Tl3Lu2Br9 (space group P-3m1) / DFT (PBE) / volume: 36.4 Å^3/atom
Na6PdI8 (space group Fm-3m) / r2SCAN meta-GGA / computed band-gap energy: 0.75 eV
Cs2CrVCl6 (space group C2/m) / r2SCAN+U / formation energy: -1.87 eV per atom
tetragonal BaAg2O4 (space group P42/mmc, #131) / r2SCAN+rVV10 / computed minimum direct band gap: 1.34 eV
trigonal CsCrVCl6 (space group P3m1, #156) / r2SCAN+U / computed minimum direct band gap: 1.19 eV
rhombohedral Zn2Ni3GaO8 (space group R3m, #160) / r2SCAN meta-GGA / magnetic moment: 0.21 μB/atom
orthorhombic Li2ZnGeO4 (space group Pmn21, #31) / r2SCAN meta-GGA / formation energy: -2.04 eV per atom
trigonal Tl2Se (space group P-3m1, #164) / rev-vdW-DF2 / mass density: 8.26 g cm⁻³ / decomposition energy (negative if stable): 8 meV/atom; vs experimental value: Tl2Se (phase not stated): density = 9.05 g/cm³ (298 K)
Nb2N (space group Pnnm), no spin / r2SCAN meta-GGA / formation energy: -1.01 eV per atom; vs experimental value: Nb2N (phase not stated): formation enthalpy = -61 kcal/mol (298 K)
triclinic Li5Fe3F12 (space group P1, #1), element: Li / r2SCAN+U / average binding energy of the Li atoms: 5.23 eV per atom / average voltage for full Li extraction: 5.23 V / ΔV/V0 on Li insertion (V0 = volume of the Li-free host): 9.3 % / energy above competing phases after complete Li removal: 34 meV/atom / energy per unit mass of cathode active material vs. Li: 1630 Wh/kg
cubic Ba3BeS4 (space group I-43m, #217) / DFT (PBE) / magnetic moment: 0.00 μB/atom
double perovskite LiBa2ReO6 / r2SCANh / computed band-gap energy: 3.11 eV
LuIrIn5 (space group I4mm), no spin / r2SCAN meta-GGA / bulk modulus B: 77 GPa
orthorhombic CsLaMgTe2S (space group Cmcm, #63) / r2SCAN meta-GGA / magnetic moment: 0.00 μB/atom
cubic Hf3Pt3Sb4 (space group I-43d, #220) / r2SCAN meta-GGA / computed minimum direct band gap: 1.27 eV
orthorhombic RbAu2TaSe4 (space group Ama2, #40) / DFT (PBE) / magnetic moment: 0.00 μB/atom
NaCl-type LaAs, temperature: 800 / PET-MAD / average coefficient of linear thermal expansion between 300 K and 800 K from MD simulations using a universal machine-learning potential: 13.8 ppm/K / axial CTE anisotropy α_max − α_min (300–800 K, universal MLIP MD): 0.0 ppm/K
orthorhombic RbK4Cl5 (space group Cmmm, #65) / r2SCAN+rVV10 / magnetic moment: 0.00 μB/atom
orthorhombic TiMnAs (space group Pnma, #62) / r2SCAN meta-GGA / maximum atomic magnetic moment μ_max: 2.83 Bohr magnetons / μ0M: 0.55 T / magnitude of the spin polarisation P at the Fermi energy: 49 % / lowest energy among non-FM spin configurations, referenced to FM: 29.3 meV per magnetic atom
orthorhombic Ti5V2B12 (space group Immm, #71) / r2SCAN meta-GGA / bulk modulus B: 267 GPa
monoclinic Ba2(SeO3)(SeO4) (space group P21/m, #11) / r2SCANh / volume: 16.4 Å^3/atom
tetragonal CdIn4I6 (space group P4/mnc, #128) / r2SCAN+rVV10 / magnetic moment: 0.00 μB/atom
tetragonal TcMnBe2 (space group P4/nmm, #129) / DFT (PBE) / formation energy: -0.04 eV per atom
orthorhombic BaAl2Ge2 (space group Pnma, #62) / DFT (PBE) / mass density: 4.56 g cm⁻³ / decomposition energy (negative if stable): -82 meV/atom / crystal binding energy relative to isolated atoms: 3.65 eV per atom / D(EF): 0.102 per eV per atom
cubic Ag4SO4 (space group F-43m, #216) / r2SCAN+D4 / mass density: 5.54 g cm⁻³
triclinic Mn3GaV2O8 (space group P1, #1) / r2SCAN meta-GGA / maximum atomic magnetic moment μ_max: 4.04 Bohr magnetons / μ0M: 0.31 T / lowest energy among non-FM spin configurations, referenced to FM: -52 meV per magnetic atom
orthorhombic BiTaO4 (space group Cmc21, #36) / r2SCANh / volume: 13.8 Å^3/atom; vs experimental value: BiTaO4 (Pnna): volume = 13.72 Å³/atom (diffraction)
V2SiO4 (space group Fd-3m) / PBE+U / magnetic moment: 0.00 μB/atom
LiGaH4 (space group Pmn21) / HSE06 hybrid DFT / computed band-gap energy: 5.64 eV
tetragonal PdBeAs (space group P4/nmm, #129) / r2SCAN meta-GGA / mass density: 7.46 g cm⁻³ / decomposition energy (negative if stable): 261 meV/atom / crystal binding energy relative to isolated atoms: 3.76 eV per atom / D(EF): 0.32 per eV per atom
WO2Cl2 (space group Pnma) / r2SCAN+rVV10 / bulk modulus B: 33 GPa
triclinic H4Si4B2O9 (space group P1, #1) / DFT (PBE) / magnetic moment: 0.00 μB/atom